Computed values

formula  symmetry  system  functional  result  observed
wurtzite-stannite copper zinc germanium sulfide  Pmn21, orthorhombic  -  r²SCAN  cell volume per atom 19 Å³ per atom  -
Sr2LaV2O7  Cmcm, orthorhombic  -  r²SCAN  energy change from FM to the most stable non-FM ordering -14 meV per magnetic atom  -
Mn3V2O8  P4332  -  r2SCAN+U  magnetization M 0.0 μB per atom  -
Al3C  R-3m  -  r2SCAN+rVV10  bulk modulus B 124 GPa  -
Ga23Si2As12P11  Cm, monoclinic  -  HSE06  ΔEf -0.4 eV atom⁻¹  -
LiNbO3-type nickel titanate  -  ion: O, by: vacancy, directions: 3  a search for hops corrected in HSE06 (with a learned potential, which alone relaxed some or all structures)  HSE06 migration energy for three-dimensional vacancy-mediated O diffusion 1.02 eV  -
NaHf3TaC3S2  R3m, rhombohedral  -  r²SCAN  cell volume per atom 14 Å³ per atom  -
Mg4NiRh6As6  P42/mmc  -  r²SCAN  cell volume per atom 15 Å³ per atom  -
MgAs2O5  P-1, triclinic  -  r²SCAN  cell volume per atom 16 Å³ per atom  -
ordered MnCoNiGe0.25Si0.75  P4mm, tetragonal  -  r²SCAN  max. atomic moment 3.46 μ_B; saturation magnetic polarisation Js 1.32 T; magnitude of the spin polarization at the Fermi level 20 %; energy change from FM to the most stable non-FM ordering 59 meV per magnetic atom  -
Y6O6(CN2)2Te  P-3m1, trigonal  -  DD-RSH-CAM with spin-orbit coupling  calculated band gap Eg 1.8 eV  -
Fe3AlSi2 (110) surface  P4/mmm, tetragonal  spin-unpolarized  r²SCAN  γ_surf 2.5 J m-2  -
Hf3Pt2CuInGe2  P3m1, trigonal  -  r²SCAN  ρ 11.91 g cm⁻³; signed distance to the hull of all other phases (positive above) 44 meV per atom; E_coh per atom 5.73 eV atom⁻¹  -
Sc6Ge7Br14Cl18  P3, trigonal  -  r2SCAN+rVV10  ΔEf -1.6 eV atom⁻¹  -
Ra2P2S6 (0001) surface  P31m, trigonal  -  r2SCAN+rVV10  γ_surf 0.2 J m-2  -
CoGeAs  P21/c, monoclinic  -  r²SCAN  ΔEf -0.1 eV atom⁻¹  -
OsPt3Si2  P-4m2, tetragonal  -  r²SCAN  ρ 15.14 g cm⁻³; signed distance to the hull of all other phases (positive above) 52 meV per atom; E_coh per atom 6.34 eV atom⁻¹; N(EF) 0.45 per eV per atom  -
MnSc4AlNb6O24  P-1, triclinic  -  r²SCAN  magnetization M 0.0 μB per atom  -
PdInTe4  P2/m, monoclinic  -  r2SCAN+rVV10  ΔEf -0.3 eV atom⁻¹  -
TiRu2Al2  I4/mmm, tetragonal  -  r²SCAN  cell volume per atom 14 Å³ per atom  -
potassium bismuthate (100) surface  Fd-3m, cubic  -  r²SCAN  γ_surf 0.9 J m-2  -
Cs6K6Ge8Ta6Si4O45  C2, monoclinic  -  r²SCAN  ΔEf -2.5 eV atom⁻¹  -
InNbTe2  P-6m2  -  r2SCAN+rVV10  ρ 7.36 g cm⁻³; signed distance to the hull of all other phases (positive above) 91 meV per atom; E_coh per atom 4.00 eV atom⁻¹; N(EF) 0.32 per eV per atom  -
Li3VO4  I-42m  -  HSE06  calculated band gap Eg 5.7 eV  Li3VO4 (Pmn21): optical gap = 3.87 eV (single crystal, UV-visible transmission edge)
Li4Sr2YAlSiN6  Cm, monoclinic  -  a fit to the RPA's screening (on r2SCAN's bands)  inverse screening length μ 1.32 Å⁻¹  -
CsSi3P2  C2/m, monoclinic  -  r2SCAN+rVV10  ρ 3.18 g cm⁻³; signed distance to the hull of all other phases (positive above) 32 meV per atom; E_coh per atom 4.05 eV atom⁻¹  -
ordered Cs2Li2CuGaSe2.5S1.5  C2, monoclinic  -  r²SCAN  ρ 4.35 g cm⁻³; signed distance to the hull of all other phases (positive above) 29 meV per atom  -
LaAgTe2  R-3m, rhombohedral  -  r2SCAN+rVV10  ΔEf -1.0 eV atom⁻¹  -
ordered Ga0.75Al0.25Sb0.25As0.75 (11-20) surface  P3m1, trigonal  -  r2SCAN+rVV10  γ_surf 0.7 J m-2  -
Fe2MnAl  I4/mmm, tetragonal  -  r²SCAN  elongation of the equilibrium crystal shape 1.09; flatness of the Wulff polyhedron 1; relative area of the most exposed facet family in the Wulff construction 43 %; weighted surface energy γ̄ (Wulff shape) 1.99 J m-2; E_f of a 5 nm nanoparticle 0.096 eV atom⁻¹; sphericity of the Wulff shape 0.96  -
Ag2Nb3O7F3 (100) surface  P21, monoclinic  -  HSE06, with the vacuum from r2SCAN  HSE06-calculated ionization energy (IE) 9.28 eV; depth of the HSE06 conduction band minimum below the vacuum level 6.16 eV  -
Sc2Ga4O9  P63/mcm, hexagonal  -  HSE06  calculated band gap Eg 4.5 eV  -